Within AM05, AgCu$_2$I$_4$ (space group No. 82) is found to have an electronic density of states near the Fermi level (within about 0.4 eV) of 0.773 states/eV per atom.
Within PBEsol, the Ti$_3$Pd$_2$(110) surface (space group No. 123) (8.0 Å thick) is found to have a calculated bandgap of 0.00 eV.
Within r²SCAN, a neutral Mo vacancy (site 2 of 2) in Mo2IrRh (space group Pmm2) (32-atom cell, from the pure elements) is found to have an energy of formation of 2.98 eV.
Within rev-vdW-DF2, LaCoGeN (space group No. 129) is found to have an electronic density of states near the Fermi level (within about 0.2 eV) of 0.492 states/eV per atom.
Within HSE06, CdMg2ZnTe4 (space group Pmm2) is found to have a unit-cell edge length a of 4.519 Å, a lattice parameter b of 9.067 Å, a unit-cell edge length c of 6.410 Å, a volumetric mass density of 4.658 g/cm³, a mean nearest-neighbour distance of 2.736 Å and an average distance between Zn and its 4 nearest neighbours of 2.686 Å.
The (10-10) surface of NiCu2Zn3 (space group P-3m1) (3.5 Å film) was studied in BEEF-vdW (remark: doubtful: it includes the strain energy of another functional's geometry), where its specific surface energy equals 1.16 J/m2.
The (101) surface of MgIn2Po4 (space group I-42m) (5.7 Å film) was studied in PBEsol, where its calculated bandgap equals 0.97 eV.
A neutral O vacancy (site 4 of 8) in MgAl10O16 (space group R3m) (27-atom cell) was studied in r²SCAN, where its average displacement of first-nearest-neighbor atoms away from the defect site equals -0.064 Å and its maximum host-atom displacement equals 0.188 Å.
ordered CdSe$_{0.375}$Te$_{0.625}$ (space group No. 8) was studied in HSE06, where its calculated largest energy gap near the Fermi level equals 1.373 eV and its calculated highest occupied to lowest unoccupied eigenvalue gap equals 1.373 eV.
Pt2Ag3 (space group I4/mmm) was studied in PBEsol, where its electronic density of states near the Fermi level (within about 0.2 eV) equals 0.497 states/eV per atom, its arithmetic mean of the Voigt and Reuss shear moduli equals 46.58 GPa, its Hill-averaged Young's modulus equals 128.3 GPa, its c$_{11}$ equals 281.1 GPa, its c$_{12}$ equals 109.5 GPa and its c$_{13}$ equals 147.8 GPa.
The (001) surface of α-cristobalite GeO2 (space group P41212) (10.8 Å film) was studied in PBEsol, where its calculated smallest direct gap equals 2.133 eV. In experiments on bulk GeO2 (rutile, P42/mnm), the band gap is 4.68 eV (10 K, optical absorption).
A neutral N-site vacancy in Mn$_2$RuZnN (space group No. 123) (40-atom simulation cell) was studied in r²SCAN, where its average displacement of first-nearest-neighbor atoms away from the defect site equals -0.084 Å and its maximum host-atom displacement equals 0.145 Å.